Simulation summary

## PbBi3O4Te2 [Amm2]
r2SCAN results
E_f: -1.0 eV atom⁻¹

## tetragonal Na5CuO2S [P4/mmm, tetragonal]
HSE06 results
theoretical minimum direct band gap: 3.46 eV

## Ti3C2 [P-3m1]
r2SCAN results
average volume per atom: 12 Å³ per atom

## orthorhombic rhodium oxyhydroxide (RhO2H) [P2_12_12_1, orthorhombic]
r2SCAN results
theoretical band-gap energy: 1.4 eV

## orthorhombic cesium hexafluoroiodate(V) (CsIF6) [Cmcm, orthorhombic]
PBE results
average volume per atom: 38 Å³ per atom

## tetragonal SiB2O5 [I-4, tetragonal]
PBE results
ρ: 1.06 g/cm3
energy relative to competing phases: 23 meV atom⁻¹
cohesive energy per atom: 6.59 eV atom⁻¹

## tetragonal V4SiSb2 [I4/mcm, tetragonal]
r2SCAN results
ρ: 6.66 g/cm3
cohesive energy per atom: 4.46 eV atom⁻¹
density of states at the Fermi energy: 0.63 per eV per atom

## trigonal La3PI3 [P-31m, trigonal]
r2SCAN+rVV10 results
average volume per atom: 37 Å³ per atom
observed: La3PI3 (I4132): volume 34.27 Å³/atom (diffraction)

## monoclinic Pb2(SeO4)F2 [C2/c, monoclinic]
HSE06 results
theoretical minimum direct band gap: 4.81 eV

## Li2CrO3 [C2/m]
r2SCAN results
highest magnetic moment on any atom: 1.64 μB
magnetization: 0.00 T
E(lowest non-FM order) − E(FM): -9 meV per magnetic atom

## TlF3 [Pm-3m]
HSE06 results
theoretical band-gap energy: 2.5 eV

## trigonal LiGd4O2N3 [P3m1, trigonal]
r2SCAN results
E_f: -2.3 eV atom⁻¹

## orthorhombic LiFe2WO6 [Fdd2, orthorhombic]
r2SCAN+U results
average volume per atom: 11 Å³ per atom

## tetragonal VNi3P [P4/nmm, tetragonal]
r2SCAN+rVV10 results
theoretical band-gap energy: 0.0 eV

## tetragonal Ti2FeCoSb2 [I-42d, tetragonal]
PBE results
ρ: 7.25 g/cm3
energy relative to competing phases: 6 meV atom⁻¹
cohesive energy per atom: 4.82 eV atom⁻¹
density of states at the Fermi energy: 0.69 per eV per atom

## orthorhombic Rb3TaS4 [Pnma, orthorhombic]
DD-r2SCANH with spin-orbit coupling results
DD-r2SCANH minimum direct gap minus fundamental gap: 0.00 eV

## monoclinic EuS2O3 [C2/m, monoclinic]
r2SCAN+rVV10 results
average volume per atom: 17 Å³ per atom

## hexagonal Zr5CSb3 [P6_3/mcm, hexagonal]
r2SCAN results
average volume per atom: 20 Å³ per atom

## OsSbSe [P21/c]
r2SCAN+rVV10 results
ρ: 10.84 g/cm3
energy relative to competing phases: -71 meV atom⁻¹
cohesive energy per atom: 4.94 eV atom⁻¹
observed: density 10.89 g/cm³ (arsenopyrite type, 298 K, X-ray density)

## spinel cadmium orthogermanate
r2SCAN+U results
E_f: -1.6 eV atom⁻¹

## 2H-tungsten ditelluride
r2SCAN+D4 results
average volume per atom: 28 Å³ per atom

## orthorhombic LuCu3 [Cmcm, orthorhombic], spin-unpolarized
PBE results
E_f: -0.2 eV atom⁻¹

## brannerite-type zinc metavanadate [C2/m, monoclinic]
r2SCAN results
ρ: 4.36 g/cm3
energy relative to competing phases: 1 meV atom⁻¹
cohesive energy per atom: 5.43 eV atom⁻¹
observed: ZnV2O6 (C2): density 4350 kg/m³

## trigonal SrMn2N2 [P-3m1, trigonal]
PBE results
highest magnetic moment on any atom: 2.46 μB
magnetization: 0.00 T
absolute spin polarisation at the Fermi level: 0.0 %
E(lowest non-FM order) − E(FM): -182 meV per magnetic atom

## Si7O2N7H3 [P1]
PBEsol results
theoretical minimum direct band gap: 5.35 eV

## hexagonal RhTeCl [P6_3/mmc, hexagonal]
HSE06 results
theoretical minimum direct band gap: 2.24 eV
observed: RhTeCl (Cm): band gap 0.7 eV (295 K, transmission EELS onset)

## tetragonal zirconia (ZrO2) [P4/n, tetragonal]
r2SCAN+rVV10 results
ρ: 6.28 g/cm3
energy relative to competing phases: 36 meV atom⁻¹
cohesive energy per atom: 7.66 eV atom⁻¹
observed: ZrO2 (monoclinic, P21/c): density 5.73 g/cm³, cohesive energy 7.63 eV per atom (atomization enthalpy at 298 K, thermochemical cycle)

## tetragonal ThP2S6 [P4_2/m, tetragonal]
HSE06 results
theoretical band-gap energy: 3.5 eV

## hexagonal LiCaIr [P6_3/mmc, hexagonal]
r2SCAN results
theoretical band-gap energy: 0.0 eV

## rhombohedral LaPaS4 [R-3m, rhombohedral]
HSE06 results
theoretical minimum direct band gap: 2.78 eV

## orthorhombic Rb3(BF4)(BH4)2 [Imm2, orthorhombic]
HSE06 results
theoretical band-gap energy: 7.5 eV

## LaAcAg2As4 [Cm]
r2SCAN results
net spin moment: 0.0 μB per atom